First-principles data

When hexagonal CuCo (P6̄m2) (uniaxially strained by -1.6% along [112̄0]) is calculated with PBEsol, the lattice constant a is 2.463 Å, the lattice constant c is 4.172 Å, the density is 9.398 g/cm³, the mean distance to the nearest neighbour is 2.418 Å, the shortest distance from Co to its first shell of neighbours is 2.418 Å and the longest distance from Co to its first shell of neighbours is 2.523 Å.
When tetragonal AuNa₂KO₂ (I4mm) is calculated with r2SCAN, the formation energy is -1.19 eV per atom.
When monoclinic PtSnSe₄ (C2/m) ((100) biaxial strain, ε = +2.4%) is calculated with PBE+D3(BJ), the density of states within about 0.2 eV of the Fermi level is 0.199 states/eV per atom, the energy relative to the unstrained cell is 8.840 meV/atom and the mean in-plane stress, positive in tension is 2.535 GPa.
When 2H-SiC (P63mc) (-1% uniaxial strain along [1-100]) is calculated with LDA, the volume is 10.1 Å³ per atom. In the lab, unstrained SiC (P63mc) shows a volume of 10.34 Å³/atom (diffraction).
When a 2D sheet of MoReS₂Se₂ (under an in-plane biaxial strain of +0.5%) is calculated with LDA (remark: doubtful), the work function is 4.45 eV.
We ran rev-vdW-DF2 on hexagonal ordered W₀.₅Mo₀.₅Se₂ (P6̄m2) ((0001) biaxial strain, ε = -2.4%) and found that its energy relative to the unstrained cell is 17.32 meV/atom and its mean in-plane stress, positive in tension is -5.745 GPa.
When cubic AlInO₃ (Pm3̄m) is calculated with PBEsol, the Poisson's ratio (Hill average) is 0.301, the longitudinal speed of sound in a polycrystal is 7.048 km/s, the transverse speed of sound in a polycrystal is 3.759 km/s and the elastic Debye temperature is 581.4 K.
When rock-salt HfN (Fm3̄m) ((001) biaxial strain, ε = +2.4%) is calculated with optB88-vdW, the lowest optical phonon at the zone centre (negative if imaginary) is 428.9 cm⁻¹.
We ran r2SCAN on CdZnSe2 (R3m) and found that its volume is 25.6 Å³ per atom.
We ran LAK on In5N2As3 (C2) (-1.5% biaxial strain in the (001) plane) and found that its energy relative to the unstrained cell is 4.642 meV/atom and its mean in-plane stress, positive in tension is -1.928 GPa.
We ran PBEsol on trigonal AlGa₂P₃ (P3m1) and found that its lowest optical phonon at the zone centre (negative if imaginary) is 50.70 cm⁻¹.
When LaCrGe3 (P63/mmc) (+1.5% biaxial strain in the (11-20) plane) is calculated with PBE, the lattice constant a is 6.269 Å, the lattice constant c is 5.845 Å, the density is 6.902 g/cm³, the mean distance to the nearest neighbour is 2.643 Å, the shortest distance from Ge to its first shell of neighbours is 2.524 Å and the longest distance from Ge to its first shell of neighbours is 2.663 Å. Experimentally, unstrained LaCrGe3 (P63/mmc) has a = 6.198, c = 5.765 Å (polycrystal, 295 K, powder X-ray diffraction).
We ran GW (G0W0 from PBEsol) on HgCd3S2Se2 (P3m1) and found that its calculated band gap is 0.75 eV.
When B1 MgS (under 5 GPa) is calculated with r2SCAN0, the calculated band gap is 5.10 eV.
We ran PBE+D3(BJ) on VPt3Se8 (P2/m) and found that its volume is 20.0 Å³ per atom.
We ran PBE on face-centered cubic Y and found that its elastic constant C44 is 31.30 GPa.